First-principles data

We ran rVV10 on MnSnS4 (P2/m, no. 10) and found that its magnetic moment is 0.5 μB per atom.
When SrMg2In3Pd2 (Cm, no. 8) is calculated with r2SCAN+D3(BJ), the formation energy is -0.6 eV per atom.
We ran DFT-LDA on Li2Sc2Se3Te (C2, no. 5) and found that its volume is 26 Å³ per atom.
In the lab, unstrained ZnSnP2 (I-42d) shows a band gap of 1.66 eV. We ran HSEsol on ZnSnP2 (P-4m2) (+1% biaxial strain in the (001) plane) and found that its computed band gap is 1.2 eV.
When Cd4SSe2Te (P-4m2, no. 115) (under 6 GPa) is calculated with hybrid DFT (HSE06), the volume is 27 Å³ per atom.
When Na2YInO4 (P2/m, no. 10) (lattice parameters set to Na2YBiO4 values) is calculated with DFT (r2SCAN), the mean distance to the nearest neighbour is 2.358 Å and the mean distance from the In site to its 6 nearest neighbours is 2.284 Å.
When CsZn4P2As (P4/mmm, no. 123) is calculated with MACE-MPA-0 (machine-learned potential) (remark: without LO-TO splitting), the highest zone-center phonon is 282 cm⁻¹.
We ran DFT (PBEsol) on Sc2IrCu (Fm-3m, no. 225) (under biaxial strain of +2.4% in the (110) plane) and found that its computed band gap is 0.0 eV.
We ran DFT (PBEsol) on ZnIr2Sn2 (P-3m1) (on the lattice of MgIr2Sn2) and found that its phonon-limited resistivity at 300 K is 31 μΩ cm.
We ran DFT (PBEsol) on MgAg2SnS4 (P-42m, no. 111) (remark: without LO-TO splitting) and found that its highest zone-center phonon is 337 cm⁻¹.
When Hf3ZrS5Te3 (P3m1, no. 156) is calculated with DFT (r2SCAN), the density of states within about 0.4 eV of the Fermi level is 0.220 states/eV per atom.
Measurements on unstrained NiAl (Pm-3m) find a volume of 11.96 Å³/atom (diffraction). We ran hybrid DFT (HSE06) on B2 nickel monoaluminide (under uniaxial strain of +1% in the [110] direction) and found that its volume is 12 Å³ per atom.
When Na2LiBrI2 (Cmcm) is calculated with DFT (PBEsol), the mean electronic relative permittivity is 3.535 and the long-wavelength refractive index (mean over directions) is 1.880.
When CaCu2Zn2B (P4/mmm, no. 123) is calculated with vdW-DF-cx, the formation energy is -0.1 eV per atom.
When TlCuTe (P4/nmm, no. 129) is calculated with r2SCAN+rVV10, the lowest optical phonon at the zone centre (negative if imaginary) is -33.29 cm⁻¹.
We ran DFT (r2SCAN) on Rb2MgHgF6 (Fm-3m) and found that its lowest optical phonon at the zone centre (negative if imaginary) is 56.23 cm⁻¹.
When delafossite YCuO2 (R-3m, no. 166) (under biaxial strain of +1.6% in the (0001) plane) is calculated with PET-OMAD-S+D3(BJ) (machine-learned potential), the volume is 15 Å³ per atom.
When Mg2ZnAs2 (P3m1, no. 156) is calculated with PET-MAD-S 1.6 (machine-learned potential), the volume is 20 Å³ per atom.
We ran r2SCAN+SOC on TiPtAu (P4/nmm, no. 129) and found that its density of states within about 0.2 eV of the Fermi level is 0.394 states/eV per atom.
When K2CaCdSb2 (P-4m2, no. 115) (under uniaxial strain of +1.2% in the [100] direction) is calculated with PET-MAD-S 1.6 (machine-learned potential) (remark: without LO-TO splitting), the highest zone-center phonon is 204 cm⁻¹.
We ran DFT (r2SCAN) on KIn4 (I4/mmm, no. 139) and found that its resistivity times mean free path, ρλ (along c) is 68.23 10⁻¹⁶ Ω m².
We ran HISS on Hf3O (R-3c) and found that its density of states within about 0.2 eV of the Fermi level is 0.188 states/eV per atom.
We ran WC on Sc4CuAg3 (Im-3m, no. 229) and found that its density of states within about 0.4 eV of the Fermi level is 0.974 states/eV per atom.
We ran OFR2 on V4ZnAlC2 (P-6m2, no. 187) and found that its density of states within about 0.2 eV of the Fermi level is 0.606 states/eV per atom.
We ran DFT (PBEsol) on MgTaAu2 (P4/mmm, no. 123) (remark: without LO-TO splitting) and found that its highest zone-center phonon is 244 cm⁻¹.
We ran HISS on Fr3CsPt2H4 (Amm2, no. 38) and found that its computed band gap is 2.3 eV.
We ran DFT (r2SCAN) on Ca2Mg4Te5S (C2/m, no. 12) (remark: doubtful) and found that its electron effective mass is 0.36 electron masses.
We ran optPBE-vdW on BaTiN2 (P4/nmm) and found that its bulk modulus is 105 GPa.
When RuAuF6 (R-3) is calculated with PBE0 (remark: not the ground state), the computed band gap is 2.2 eV.
When Sc2GeC (R3m, no. 160) is calculated with MACE-MPA-0 (machine-learned potential), the formation energy is -0.6 eV per atom.
We ran rVV10 on PbMgSe2 (R3m, no. 160) and found that its hole mass (harmonic mean over directions) is 0.886 m_e, its shear modulus (Hill average) is 11.19 GPa, its Young's modulus (Hill average) is 30.47 GPa, its elastic constant C11 is 54.93 GPa and its elastic constant C12 is 29.55 GPa.
We ran PBEsol+DMFT on TiSeTe (P63mc, no. 186) and found that its largest lasting moment of a d shell in the paramagnet is 0.106 μB, its largest instantaneous moment of a d shell is 1.512 μB and its mass enhancement of the quasiparticles is 1.154.